DFT-PBEsol gives Sn4Si4C5Ge3 [Pm] (-2.25% (100) biaxial strain, out-of-plane dimension fixed) a density of states within about 0.4 eV of the Fermi level of 0.157 states/eV per atom, an energy relative to the unstrained cell of 14.96 meV/atom and a mean in-plane stress, positive in tension of -6.664 GPa.

optB88-vdW predicts that Nb3W3C2N4 [Cm] (+2.25% (001) biaxial strain, out-of-plane dimension fixed) has a density of states within about 0.4 eV of the Fermi level of 0.189 states/eV per atom.

DFT-r2SCAN gives Ta4BC [P4/mcc] a density of states within about 0.4 eV of the Fermi level of 0.404 states/eV per atom and an energy relative to the I422 order of -15.47 meV/atom.

PBE+U predicts that H2InFeSe4 [Pm] has a density of states within about 0.4 eV of the Fermi level of 0.307 states/eV per atom.

LAK predicts that Hf3WSi2 [C2] has a density of states within about 0.4 eV of the Fermi level of 0.500 states/eV per atom.

BLYP gives Ti2HfCN2 [C2/m] a density of states within about 0.4 eV of the Fermi level of 0.343 states/eV per atom.

DFT-PBE predicts that TiMo2N3 [P63/mmc] has a density of states within about 0.4 eV of the Fermi level of 0.373 states/eV per atom and an energy relative to the P-3m1 order of -3.142 meV/atom.

DFT (LDA) gives Zn3PBi [Pmmm] (at p = 16 GPa) a density of states within about 0.4 eV of the Fermi level of 0.212 states/eV per atom.

DFT-PBEsol gives AuNiSe2 [Amm2] (at p = 6 GPa) a density of states within about 0.4 eV of the Fermi level of 0.660 states/eV per atom.

DFT (LDA) predicts that Co9S8 [Fm-3m] (biaxially strained by +2% in the (001) plane) has a density of states within about 0.4 eV of the Fermi level of 0.455 states/eV per atom.

DFT (LDA) predicts that VMoO5 [P4/n] ([001], [110] shear strain component = +3.6%) has a density of states within about 0.4 eV of the Fermi level of 0.234 states/eV per atom, a spin polarisation near the Fermi level of 24.77 % and a largest spin moment on one atom of 0.601 μB. In the lab, unstrained VMoO5 (P4/n) shows an ordered moment of 0.41 μB (for V, 2 K, neutron powder diffraction).

DFT-r2SCAN predicts that GeBi2Ga2Te7 [P-3m1] has a density of states within about 0.4 eV of the Fermi level of 0.289 states/eV per atom.

DFT-r2SCAN gives GeGa2Sb2Te7 [P3m1] a density of states within about 0.4 eV of the Fermi level of 0.293 states/eV per atom.

DFT-r2SCAN gives Pb3Si5Ge8 [Pmm2] a density of states within about 0.4 eV of the Fermi level of 0.106 states/eV per atom.

DFT-PBE predicts that ordered NiGe0.375Si0.625 [Cm] has a density of states within about 0.4 eV of the Fermi level of 0.286 states/eV per atom.

DFT-PBEsol predicts that Al8C3Sn3 [C2/m] has a density of states within about 0.4 eV of the Fermi level of 0.256 states/eV per atom.